First-principles data

| compound | symmetry | case | functional | result | observed |
|---|---|---|---|---|---|
| Hf5SiN8 | F-43m | - | DFT-PBE | direction-averaged hole mass mh (harmonic mean) 0.721 m_e; Hill shear modulus 107.0 GPa; VRH Young's modulus 277.0 GPa; elastic stiffness constant C12 154.3 GPa; elastic stiffness constant C44 109.1 GPa | - |
| KNaGa2Te4 | I422 | +2% uniaxial strain along [110] | MACE-MPA-0 (machine-learned potential) | softest optical mode frequency at q = 0 (negative if unstable) 27.21 cm^-1 | - |
| ZnCuO2 | P4mm | - | rev-vdW-DF2 | enthalpy of formation -0.86 eV/atom | - |
| CuIn2O4 | Fd-3m | - | rVV10 | average volume per atom 13.3 Å³ per atom | CuIn2O4 (I4/mmm): volume 13.51 Å³/atom (diffraction) |